Calculated properties

marcasite-type iron diselenide, uniaxially strained by +2.4% along [010] by DFT-HSE06 (remark: doubtful) => computed minimum direct energy gap 2.052 eV
GeBi3SbS7 (P3m1) by DFT-r2SCAN (remark: doubtful: it includes the strain energy of another functional's geometry) => heat of formation -0.32 eV per atom
AlSn (#187) by DFT-r2SCAN => V/N 24.7 Å³ per atom
Ag3Au5 (I4/mmm), -1% biaxial strain in the (110) plane by SevenNet-l3i5 (machine-learned potential) => V/N 18.0 Å³ per atom
PtNiSi₂ (#31), -3% biaxial strain in (001), no Poisson relaxation by DFT-PBE => density of states within about 0.2 eV of the Fermi energy 0.270 states/eV per atom, strain energy E_s 33.59 meV atom⁻¹, mean biaxial stress (tension positive) -13.86 GPa
Li₄MnF₇ (#216) by DFT-PBEsol (remark: doubtful) => density of states within about 0.4 eV of the Fermi energy 0.221 states/eV per atom, spin polarization near the Fermi level 100 %
zirconium germanate (ZrGeO₄) (#13) by rigid-ion Morse (force field) (remark: without LO-TO splitting) => highest-frequency Γ mode without LO–TO splitting 976 cm^-1; vs experimental value: ZrGeO4 (I41/a): highest zone-centre phonon = 802 cm⁻¹ (powder, Raman spectroscopy)
alpha-Eu₂GeS₄ by PBE+U => V/N 25.7 Å³ per atom; vs experimental value: Eu2GeS4 (P21/m): volume = 24.56 Å³/atom (diffraction)
TiTaAl₆ (#12), ε_biax = -2% in the (001) plane by DFT-PBEsol => unit-cell parameter a 9.179 Å, b 3.740 Å, unit-cell parameter c 7.704 Å, theoretical density 5.353 g cm⁻³, mean distance to the closest neighbouring atom 2.679 Å, shortest Ti–neighbor distance in the first coordination shell 2.666 Å
HfZrCl8 (P2), +0.5% biaxial strain in the (001) plane by PBE+D3(BJ) => unit-cell parameter a 6.224 Å, b 7.431 Å, unit-cell parameter c 6.313 Å, theoretical density 3.325 g cm⁻³, mean distance to the closest neighbouring atom 2.387 Å, shortest Zr–neighbor distance in the first coordination shell 2.323 Å
InSn (Cmme), at 0.5 GPa by DFT-PBE => longest In bond length in the first coordination shell 3.502 Å, (V − V_0)/V_0 -1.258 %
TaNbMoP₃ (#38) by DFT-r2SCAN => V/N 15.4 Å³ per atom
HfZrSe₄ (#166) by DFT-PBEsol => heat of formation -1.06 eV per atom
FeCo2S4 (Fd-3m) by MACE-MPA-0 (machine-learned potential) => lowest zone-center optical phonon frequency (negative if imaginary) 120.9 cm^-1
AlGa₃N₄ (#156) by DFT-r2SCAN (remark: without LO-TO splitting) => highest-frequency Γ mode without LO–TO splitting 779 cm^-1
CsCuI3 (P63/mmc) by PW91 (remark: doubtful: it includes the strain energy of another functional's geometry) => heat of formation -0.77 eV per atom
PbZrO₂Se (#123), at p = 2.5 GPa by DFT-PBE => V/N 19.0 Å³ per atom
YNiBi (F-43m), on the lattice of YPtBi by PET-OMat-S (machine-learned potential) => G_H 34.93 GPa, aggregate Young's modulus Y (VRH) 82.77 GPa, elastic modulus C11 97.69 GPa, elastic modulus C12 16.82 GPa, elastic modulus C44 31.67 GPa, Poisson's ratio (Hill) 0.185
GaAlNAs (#156) by rev-vdW-DF2 => V/N 17.1 Å³ per atom
AgIn (R-3m) by PBE+D3 => computed electronic band gap 0.00 eV
VWSe₄, two-dimensional crystal, fixed NbWSe₄ cell by DFT-PBEsol => electron work function 5.44 eV
ZrSi₇C₈ (#156), fixed GeSi₇C₈ cell by GFN1-xTB (tight binding) => electron effective mass m* 4.20 m₀
Nb3Te4 (P63/m) by DFT-PBEsol => heat of formation -0.50 eV per atom
15R-ZnS (R3m), +4.5% shear strain between [11-20] and [1-100] by DFT-PBEsol => computed electronic band gap 2.00 eV; vs experimental value: unstrained ZnS (sphalerite, F-43m): band gap = 3.7 eV (0 K)
LaY (#160), at p = 4 GPa by DFT (LDA) => V/N 28.4 Å³ per atom
MgCd₃Te₄ (#8), ε_biax = +1.2% in the (010) plane by DFT-PBEsol => strain energy E_s 1.677 meV atom⁻¹, mean biaxial stress (tension positive) 0.732 GPa
calcite calcium carbonate (#167), ε_biax = +0.8% in the (0001) plane by HSE06@PBE => computed minimum direct energy gap 7.414 eV
Hf2RuNi (P4/mmm) by MACE-MPA-0 (machine-learned potential) => heat of formation -0.60 eV per atom
ZrTi₆PtSi₈ (#6) by TPSS => density of states within about 0.4 eV of the Fermi energy 0.514 states/eV per atom
SrAl₄ (#139) by PET-OMat-S (machine-learned potential) => lowest zone-center optical phonon frequency (negative if imaginary) 79.49 cm^-1
HfTiTe₄ (#115) by MACE-MPA-0 (machine-learned potential) (remark: without LO-TO splitting) => highest-frequency Γ mode without LO–TO splitting 155 cm^-1
spinel trinickel tetrasulfide, ε_biax = -1.6% in the (001) plane by WC => density of states within about 0.4 eV of the Fermi energy 0.561 states/eV per atom